Calculations on Al4P3As (Pmm2, orthorhombic) with PET-OMat-S (machine-learned potential) yield a cell volume per atom of 21.5 Å3/atom.
With r2SCAN, we obtain for the hafnium zirconium ruthenium phosphide HfZrRu2P2 (P-4m2, tetragonal) a cell volume per atom of 17.5 Å3/atom.
With PET-OMat-S (machine-learned potential), we obtain for Sc2MnNbO7 (Cm) a cell volume per atom of 14.1 Å3/atom.
Calculations on LaAcCs2TeS3 (Pm, monoclinic) with SCAN+rVV10 yield a cell volume per atom of 36.0 Å3/atom.
Calculations on the cadmium magnesium oxide Cd2Mg5O7 (R3m, rhombohedral) with r2SCAN yield a cell volume per atom of 13.0 Å3/atom.
Calculations on dicalcium cuprate (Immm, orthorhombic) (-2% uniaxial strain parallel to [100]) with r2SCAN yield a cell volume per atom of 12.2 Å3/atom. Measurements on unstrained Ca2CuO3 (Immm) find a volume of 12.56 Å³/atom (diffraction).
Calculations on Zn2Mg2SSe3 (P3m1, trigonal) (-1% uniaxial strain parallel to [11-20]) with PBEsol yield a cell volume per atom of 23.3 Å3/atom.
Calculations on Sn6O (P-31m) with r2SCAN-L yield a cell volume per atom of 24.6 Å3/atom.
Calculations on the lanthanum nickel oxide LaNiO3 (Imma, orthorhombic) with SevenNet-0 (machine-learned potential) yield a cell volume per atom of 11.7 Å3/atom. Experiment gives LaNiO3 (R-3c) a volume of 11.30 Å³/atom (diffraction).
With PET-OMat-S (machine-learned potential), we obtain for Co2PtNi (I4/mmm) (-1% biaxial strain in the (100) plane) a cell volume per atom of 12.0 Å3/atom.
Calculations on zinc-blende ZnO (+3% uniaxial strain parallel to [001]) with PBEsol+D3 yield a cell volume per atom of 11.7 Å3/atom. As measured, unstrained ZnO (P63mc) has a volume of 11.80 Å³/atom (diffraction).
Calculations on the barium lead telluride BaPbTe2 (R3m, rhombohedral) with LDA yield a cell volume per atom of 36.4 Å3/atom.
With PET-MAD-S 1.6 (machine-learned potential), we obtain for ZnInAlTe4 (I-4) a cell volume per atom of 32.8 Å3/atom.
With MACE-MPA-0 (machine-learned potential), we obtain for Ge2SSeTe2 (Imm2, orthorhombic) (remark: doubtful: it relaxed to a cell whose proportions differ from the given one's by over 8%) a cell volume per atom of 25.5 Å3/atom.
With r2SCAN+SOC, we obtain for KIF (I4/mmm, tetragonal) a cell volume per atom of 27.9 Å3/atom.
With LDA, we obtain for cadmium selenogallate (P-42m, tetragonal) a cell volume per atom of 24.6 Å3/atom. Experiment gives CdGa2Se4 (I-4) a volume of 25.28 Å³/atom (diffraction).
With rMS-RPBEl, we obtain for LiPbSeI (R3m) a cell volume per atom of 29.9 Å3/atom.
With rVV10, we obtain for I8Br3Cl (P1, triclinic) a cell volume per atom of 38.9 Å3/atom.
With PBEsol, we obtain for InAl4Sb2P3 (Cm) a cell volume per atom of 24.5 Å3/atom.
With PBEsol, we obtain for Zn3Hg2Se4Te (R3m, rhombohedral) a cell volume per atom of 25.8 Å3/atom.
With r2SCAN, we obtain for lutetium monosilicide (Cmcm, orthorhombic) a cell volume per atom of 19.8 Å3/atom.
Calculations on Zn4STe3 (I-42m, tetragonal) with HSE06 yield a cell volume per atom of 26.5 Å3/atom.
With r2SCAN, we obtain for Sc8Si5C (I-4, tetragonal) a cell volume per atom of 18.6 Å3/atom.
With optPBE-vdW, we obtain for the scandium manganese gold carbide Sc2MnAuC (P4/mmm, tetragonal) (at 2 gigapascals) (remark: not the ground state; doubtful) a cell volume per atom of 15.6 Å3/atom.